Simulation summary

TiPt4Al [Cmmm], ε_biax = +3% in the (001) plane, all other strains zero
functional: r²SCAN
remark: without LO-TO splitting
top zone-centre optical mode: 338 cm⁻¹

ordered ZnSe0.5Te0.5 [Pmm2]
functional: GGA-PBEsol
remark: without LO-TO splitting
top zone-centre optical mode: 223 cm⁻¹

Cs2YbCl4 [I4/mmm], (001)-plane biaxial strain: +1.5%
functional: LDA
remark: without LO-TO splitting
top zone-centre optical mode: 252 cm⁻¹

β-HgS [F-43m], +1% uniaxial strain along [001]
functional: PBEsol+D3
remark: doubtful: the differences between the cells may be largely numerical noise or rounding; without LO-TO splitting
top zone-centre optical mode: 221 cm⁻¹
experimental value: HgS (F-43m): highest zone-centre phonon 177 cm⁻¹ (film, optical spectra)